Computed values

Q: What does DFT-PBE give for GeBiGaTe₄ (P2, monoclinic)?
A: The energy of formation is -0.11 eV per atom.

Task: estimate the DFT-r2SCAN result for SiSn (Pmma, orthorhombic).
Answer: lowest optical phonon at the zone centre (negative if imaginary) 63.81 cm⁻¹

Q: What does DFT-PBEsol give for SnCaO₂S (P4/mmm, tetragonal) (remark: doubtful)?
A: The density of states within about 0.2 eV of the Fermi level is 0.069 states/eV per atom.

Experiment gives In (I4/mmm) a volume of 26.14 Å³/atom (diffraction).
Task: estimate the vdW-DF-cx result for In (I4₁/amd, tetragonal).
Answer: volume 27.5 Å³ per atom